Calculated properties

Within LDA, a two-dimensional structure of SnCuO2 [#99] (3L) (remark: doubtful) is found to have a work function φ of 4.90 eV.

Within PBE, the (010) surface of PbSnTe2 [C2/m] (6.9 Å film) is found to have a work function φ of 4.35 eV.

The (10-10) surface of hcp Ni [P63/mmc] (12.9 Å film) was studied in PBE, where its work function φ equals 4.92 eV. Experimentally, Ni (Fm-3m) has a work function of 5 eV (approximate, surface before oxidation).

The (010) surface plane of WNb2TaO8 [#35] (film thickness 10.5 Å) was studied in PBEsol, where its work function φ equals 4.20 eV.

The (111) surface plane of fcc Al (film thickness 11.5 Å) was studied in WC, where its work function φ equals 4.14 eV. As measured, it has a work function of 4.25 eV (fcc, (111) face).

The (101) surface plane of tetragonal Ni2BaAs2 [#139] (film thickness 11.6 Å) was studied in PBEsol, where its work function φ equals 4.20 eV.

Within r2SCAN, a (100) thin film of BiIn (slab thickness of about 10 Å) is found to have a work function φ of 4.06 eV.

Within PBEsol, the (100) surface plane of Co2GeSi [#4] (film thickness 9.1 Å) is found to have a work function φ of 4.60 eV.